Within r2SCAN, GaAg2CoSc4 [R-3m] is found to have a DOS near E_F (about ±0.2 eV) of 0.630 states/eV per atom.

V2LuLaO8 [I-4m2] was studied in PBEsol, where its effective mass of electrons equals 1.16 m₀.

In experiments on SnSe (Pnma), the bulk modulus is 31 GPa (isothermal). Within r²SCAN+rVV10, NaCl-type tin selenide (initial structure: rock salt) is found to have a bulk elastic modulus of 57 GPa.

Within HISS+SOC, WVB4 [Pmmm] (under uniaxial strain of -1% in the [100] direction) is found to have a DOS near E_F (about ±0.2 eV) of 0.284 states/eV per atom, an elastic strain energy of 1.684 meV per atom and a uniaxial stress (tension positive) of -6.580 GPa.

Within LDA, PbBiAsO5 [P-1] (remark: doubtful: it includes the strain energy of another functional's geometry) is found to have a heat of formation of -1.57 eV per atom.

Within r2SCAN, Ti6ZrC2N5 [Cm] (under uniaxial strain of -3% in the [010] direction) is found to have a DOS near E_F (about ±0.4 eV) of 0.321 states/eV per atom, an elastic strain energy of 17.23 meV per atom and a uniaxial stress (tension positive) of -19.16 GPa.

Within PBEsol, Fe2TiLaGe2 [P-3m1] is found to have a DOS near E_F (about ±0.2 eV) of 0.674 states/eV per atom.

Within EAM (force field), Cu3Pt2 [R-3m] (remark: without LO-TO splitting) is found to have a highest Γ-point phonon frequency of 255 1/cm.

NbTa3O10 [Cm] (at p = 8 GPa) was studied in PBEsol (remark: doubtful), where its orientationally averaged effective hole mass (harmonic average) equals 2.646 m₀.

In2Ni2LaMg [P-3m1] was studied in LAK (remark: doubtful: it includes the strain energy of another functional's geometry), where its heat of formation equals -0.26 eV per atom.

Ag6SrAs2 [P4/mmm] (at p = 3 GPa) was studied in PBEsol, where its atomic volume equals 18.7 Å^3/atom.

Cu3Pt3Hf2 [Pmmm] was studied in r2SCAN, where its DOS near E_F (about ±0.2 eV) equals 0.652 states/eV per atom.